First-principles data

RhPt2Zn [P4/mmm]; HSE12s; volume 14.3 Å³ per atom
SrAuSb [P-6m2]; SevenNet-l3i5 (machine-learned potential); volume 29.5 Å³ per atom [experiment: SrAuSb (P63/mmc): volume = 27.40 Å³/atom (diffraction)]
Ca2Zn3STe4 [R3m]; r2SCAN-L; volume 31.7 Å³ per atom
MgBeSn2P2As2 [P1], +2% biaxial strain in the (001) plane; PBEsol; volume 23.7 Å³ per atom
ScGa3Al2 [P-3m1]; r2SCAN; volume 17.1 Å³ per atom
Pb2Se3S [Fmm2]; PET-OMAD-S (machine-learned potential); volume 25.4 Å³ per atom
Ba2Y2O5 [Ima2]; PBEsol; volume 18.1 Å³ per atom
Ag2Al3 [I4/mmm]; r2SCAN+SOC; volume 16.8 Å³ per atom
BaOs2O6 [P-31m]; r2SCAN; volume 15.2 Å³ per atom
Ti2Pb [Cmcm]; MACE-MPA-0 (machine-learned potential); volume 19.2 Å³ per atom
WMo8 [I4/mmm]; PBEsol; volume 15.4 Å³ per atom
TaHfVN3 [P-6]; r2SCAN+SOC; volume 11.0 Å³ per atom
Zr3S5Te [P3m1], at 6 GPa; r2SCAN+D3(BJ)-ATM; volume 21.4 Å³ per atom
Cu3AsSe2S2 [Cmm2]; PET-OMat-S (machine-learned potential); volume 20.3 Å³ per atom
RuRhPtAl3 [Amm2], -1.5% biaxial strain in the (001) plane; PET-OMAD-S (machine-learned potential); volume 13.1 Å³ per atom
HfAl2Si [Cmcm]; r2SCAN; volume 16.3 Å³ per atom